Computed values

AgAuTe4 in P2/c / PBE0 / incompressibility: 29 GPa; vs experimental value: bulk modulus 41.1 GPa (low-pressure monoclinic P2/c, single crystal, 300 K, high-pressure XRD)
C-type O3Y2 / SCAN / elastic tensor component C33: 224 GPa / elastic tensor component C44: 76.5 GPa / elastic tensor component C66: 76.5 GPa; vs experimental value: C44 67 GPa (cubic, single crystal, 298 K)
iseite (Mn2Mo3O8) / LDA / unit-cell parameter a: 5.717 Å / lattice parameter c: 9.857 Å; vs experimental value: a = 5.795 Å (Zn2Mo3O8 type, hexagonal)
B6Y in Pm-3m / vdW-DF3-opt2 / unit-cell parameter a: 4.078 Å; vs experimental value: a = 4.102 Å (CaB6 type, single crystal, X-ray diffraction)
AlSb in F-43m, on the r2SCAN+rVV10 structure / G0W0@PBE / calculated band-gap energy: 1.84 eV; vs experimental value: band gap 1.63 eV (zincblende)
V2CAs in P63/mmc / GGA-PBEsol / P-wave velocity: 7.58 km/s / v_T: 4.33 km/s / Debye temperature (Θ_D): 629 K; vs experimental value: Debye temperature 444 K (211 MAX phase, calorimetric)
wurtz-kesterite Li2Se4SnZn / GGA-PBEsol / unit-cell parameter a: 6.682 Å / b-axis length: 7.020 Å / lattice parameter c: 10.666 Å / β: 128.73 degrees; vs experimental value: a = 6.685, b = 7.03 Å (single crystal, 296 K, single-crystal X-ray diffraction, on the paper's own axes)
CsO3V in Pbcm / r²SCAN / unit-cell parameter a: 5.480 Å / b-axis length: 12.338 Å / lattice parameter c: 5.795 Å; vs experimental value: a = 5.393, b = 12.249, c = 5.786 Å (diffraction, on the paper's own axes)
RbCaF3 in Pm-3m / LDA / unit-cell parameter a: 4.348 Å; vs experimental value: a = 4.452 Å
alpha-P2Zn3 in P42/nmc / revTPSS / ΔE_f: -0.09 eV per atom; vs experimental value: formation enthalpy -159.1 kJ/mol (298 K)
1T-CrTe2 / GGA-PBEsol / local spin moment on Cr: 2.57 μB
Se3Zr in P21/m, structure relaxed with r2SCAN+rVV10 / HSE06 with spin-orbit coupling / calculated band-gap energy: 0.95 eV; vs experimental value: optical gap 1.2 eV (Se3Zr type, optical absorption)
AuGeY in P63mc / optB86b-vdW / P-wave velocity: 4.07 km/s / v_T: 2.16 km/s / Debye temperature (Θ_D): 261 K; vs experimental value: Debye temperature 289 K (calorimetric, T^3 term of the low-temperature specific heat)
tetragonal KN3 in I4/mcm / revPBE / high-frequency dielectric constant: 2.32; vs experimental value: electronic permittivity 2.3
zinc-blende HgSe in F-43m / PET-OMat, Reuss's bound at 300 K, on a structure that the potential relaxed and DFT didn't / incompressibility: 39 GPa; vs experimental value: bulk modulus 53.8 GPa
N8Si5Sr2 in Pmn21, r2SCAN-optimized structure / HSE06 with spin-orbit coupling / calculated band-gap energy: 4.46 eV; vs experimental value: optical gap 4.4 eV (approximate, reflection spectrum)
filled skutterudite Fe4LaSb12 / LDA / local spin moment on Fe: 0.00 μB
BiNbO4 in Pnna / PBE+D3 / ΔE_f: -2.14 eV per atom
K2Hg(CN)4 in Fd-3m / LDA / polycrystalline shear modulus G: 2.65 GPa / orientation-averaged Young's modulus: 7.63 GPa / isotropic transverse contraction ratio: 0.441 / elastic tensor component C11: 27.2 GPa / elastic tensor component C12: 18.5 GPa / elastic tensor component C13: 18.5 GPa
CuP2 in P21/c / vdW-DF3-opt2 / cell volume per atom: 16.1 Å³ per atom; vs experimental value: volume 16.14 Å³/atom (diffraction)
Br6TeTl2 in P4/mnc / revPBE+D3 (remark: D3 may have made this false) / cell volume per atom: 34.7 Å³ per atom; vs experimental value: volume 33.10 Å³/atom (diffraction)
D024 HfPd3 in P63/mmc / HSE / unit-cell parameter a: 5.620 Å / lattice parameter c: 9.228 Å; vs experimental value: a = 5.595, c = 9.192 Å (diffraction)
CSnZr2 MAX phase / PBE+D3 / polycrystalline shear modulus G: 88.0 GPa / orientation-averaged Young's modulus: 218 GPa / isotropic transverse contraction ratio: 0.239 / elastic tensor component C11: 243 GPa / elastic tensor component C12: 66.3 GPa / elastic tensor component C13: 98.3 GPa; vs experimental value: Young's modulus 178 GPa
ilmenite-type NiO3Ti / r²SCAN / calculated band-gap energy: 2.36 eV
D022 Ni3V in I4/mmm / r2SCAN-L / ΔE_f: -0.23 eV per atom
EuIr2Si2 in I4/mmm / r2SCAN+D4 / local spin moment on Eu: 6.67 μB
orthorhombic FeNdO3 / HSEsol / unit-cell parameter a: 5.564 Å / b-axis length: 7.690 Å / lattice parameter c: 5.398 Å; vs experimental value: a = 3.87 Å (perovskite, cubic or pseudocubic cell, on the paper's own axes)
chalcopyrite CdSnP2 in I-42d / LDA / unit-cell parameter a: 5.828 Å / lattice parameter c: 11.478 Å; vs experimental value: a = 5.9 Å
crocoite (CrO4Pb) / r2SCAN, at 300 K with vibrations / cell volume per atom: 15.0 Å³ per atom; vs experimental value: volume 14.62 Å³/atom (diffraction)
C15 YFe2 in Fd-3m / GGA-PBE / local spin moment on Y: 0.33 μB / local spin moment on Fe: 1.95 μB; vs experimental value: ordered moment 1.77 μB (cubic, for Fe, from net magnetization and neutron Y moment)
cubic spinel CdIn2O4 / HSEsol / calculated smallest direct gap: 2.63 eV
hcp Zn in P63/mmc / AM05 (remark: the same as without the splitting, since it has no polar mode) / highest Γ-point phonon frequency including LO-TO splitting: 148 cm^-1